DFT results

r²SCAN+rVV10 predicts that Bi3OTe3 (P63/m) has a mean atomic volume of 32.4 A^3/atom. r2SCAN gives BaTaS3 (P63/mmc) a mean atomic volume of 23.7 A^3/atom. When it is measured, the volume is 23.31 Å³/atom (diffraction). HSE06+D3 gives WNCl3 (P-1) a mean atomic volume of 24.1 A^3/atom. r²SCAN+rVV10 predicts that Sc2Te (#62) has a mean atomic volume of 23.4 A^3/atom.